Calculated properties

CH3O3PSn (P2_1/c) / r2SCAN+rVV10 / mean Bader basin volume (Sn): 26.2 Å³ / mean Bader basin volume (H): 6.8 Å³ / mean Bader basin volume (C): 12.7 Å³ / mean Bader basin volume (P): 3.4 Å³ / mean Bader basin volume (O): 16.0 Å³
HfZrO4 (I41md) / r2SCAN+SOC / valence spin splitting: 0.00 meV / conduction spin splitting: 0.00 meV
SbSc4Si (P2_1/m) / r2SCAN / plasma frequency: 1.64 eV / rms Fermi velocity: 1.81 ×10⁵ m/s / resistivity times mean free path: 34.5 ×10⁻¹⁶ Ω m² / lowest plasma frequency: 1.01 eV / highest plasma frequency: 2.33 eV / resistivity times mean free path along best axis: 17.3 ×10⁻¹⁶ Ω m²
AcO6TaTi (C2) / r2SCAN / energy above hull: 0.0 meV/atom / cohesive energy: 7.17 eV/atom / density: 7.35 g/cm³ / formation energy with spin-orbit coupling: -3.480 eV/atom
H2Np2PSe (P-3m1) / r2SCAN / net magnetic moment: 1.17 μB per atom
Ag2Br6Rb2Sr (C2/m) / r2SCAN+rVV10 / electron density of states mass: 0.40 m_e / effective density of conduction states at 300 K: 6.4e+18 per cm³ / distance to the next conduction band: 1.61 eV / hole mass: 1.4 m_e / hole density of states mass: 1.8 m_e / effective density of valence states at 300 K: 6e+19 per cm³
CdGa2Br2Cl6 (P-3) / r2SCAN+rVV10 / volume: 29.0 Å³ per atom
Al2NiRh (Pmma) / r2SCAN / states at the Fermi level: 0.42 per eV per atom
Cl6Fr2NaNp (Fm-3m) / r2SCAN+rVV10 / energy above hull: 0.0 meV/atom / density: 4.75 g/cm³ / formation energy with spin-orbit coupling: -2.366 eV/atom
Cm5Tc2O12 (C2/m) / HSE06 / calculated band gap: 1.16 eV
Sc8NSe4S3 (R-3m) / r2SCAN / electrons per atom (filled shells, Sc 3d): 1.8 / band centre from the Fermi level (filled shells, Sc 3d): -3.10 eV / electrons per atom (filled shells, N 2p): 4.3 / band centre from the Fermi level (filled shells, N 2p): -4.48 eV / electrons per atom (filled shells, Se 4p): 4.8 / band centre from the Fermi level (filled shells, Se 4p): -4.65 eV
U3O7F (Amm2) / r2SCAN+U / largest spin moment within a sphere: 0.89 μB
C24H20Cd2Cl2N12O2 (P-1) / HSE06 / calculated least direct gap: 2.80 eV / calculated band gap with spin-orbit coupling: 2.80 eV
F4H8N2OV (Pna2_1) / r2SCAN+U+rVV10 shifted to the HSE06 gap / refractive index at 589 nm (along a): 1.59 / refractive index at 589 nm (along b): 1.56 / refractive index at 589 nm (along c): 1.61
Pb5Zr3Ti2O15 (R3m) / r2SCAN shifted to the HSE06 gap / refractive index at 589 nm (across c): 2.47 / refractive index at 589 nm (along c): 2.39 [measured: PbZr0.6Ti0.4O3 (alloy, R3m): refractive index 2.45 (film, at 800 nm, ellipsometry)]
Ge2Na6Se7 (C2/c) / r2SCAN+rVV10 / formation energy: -0.99 eV per atom